DFT results

Q: What does r²SCAN give for β-cadmium diphosphide (space group P4_32_12)?
A: The volume per atom is 23 Å3/atom.
In the lab, it shows a volume of 23.04 Å³/atom (diffraction).

Task: estimate the r²SCAN result for ordered LaI0.5Cl0.5O3 (space group P2_1/c).
Answer: volume per atom 17 Å3/atom